α-cristobalite GeO2 (P41212)
functional: DFT (PBE)
cell volume per atom: 15.1 Å³ per atom
experiment: GeO2 (P42/mnm): volume = 9.20 Å³/atom (diffraction)

CaCN₂ (R3̄m)
functional: DFT (PBEsol)
cell volume per atom: 14.3 Å³ per atom
experiment: volume = 14.54 Å³/atom (diffraction)

trigonal Te (P3121), +1% uniaxial strain along [1-100]
functional: PBE+D3(BJ)
cell volume per atom: 32.2 Å³ per atom
experiment: unstrained Te (P3121): volume = 34.00 Å³/atom (diffraction)

CoRuSn₄ (P4/mmm)
functional: MACE-MPA-0 (machine-learned potential)
cell volume per atom: 20.5 Å³ per atom

tetragonal La₂CoO₄ (I4/mmm)
functional: MACE-MPA-0 (machine-learned potential)
cell volume per atom: 13.8 Å³ per atom
experiment: La2CoO4 (Cmce): volume = 13.50 Å³/atom (diffraction)

Ga₆AlAs₆Sb (Cm)
functional: DFT (PBEsol)
cell volume per atom: 23.8 Å³ per atom

In₃P₂As (C222₁)
functional: GFN1-xTB (tight binding)
cell volume per atom: 27.0 Å³ per atom

B2 MgAu
functional: DFT (PBE)
cell volume per atom: 18.0 Å³ per atom
experiment: volume = 17.48 Å³/atom (diffraction)

Mg₂PI (R3m)
functional: PBEsol+D3(BJ)
cell volume per atom: 28.1 Å³ per atom

ordered In₀.₅Al₀.₅As₀.₅Sb₀.₅ (Pmm2), +3.6% uniaxial strain along [001]
functional: PBE+D3(BJ)
cell volume per atom: 28.7 Å³ per atom

Bi₂CrCoO₆ (P4mm)
functional: DFT (PBEsol)
cell volume per atom: 11.3 Å³ per atom

Ta₂RuN₃ (P6̄)
functional: revPBE
cell volume per atom: 11.6 Å³ per atom

BaAl2ZrO6 (P4/mmm), at 5 GPa
functional: rigid-ion Morse (force field)
cell volume per atom: 10.3 Å³ per atom

Y₂O₃ (P2₁/m), +1.5% biaxial strain in the (010) plane
functional: MACE-MPA-0 (machine-learned potential)
cell volume per atom: 14.4 Å³ per atom
experiment: unstrained Y2O3 (Ia-3): volume = 14.87 Å³/atom (diffraction)

lonsdaleite Ge
functional: AM05
cell volume per atom: 23.5 Å³ per atom
experiment: Ge (Fd-3m): volume = 22.64 Å³/atom (298 K, diffraction)

ZnTa₂O₆ (C2/m), at 15 GPa
functional: CHGNet 0.3.0+D3(BJ) (machine-learned potential)
cell volume per atom: 10.9 Å³ per atom
experiment: ZnTa2O6 (Pbcn) at ambient pressure: volume = 11.32 Å³/atom (diffraction)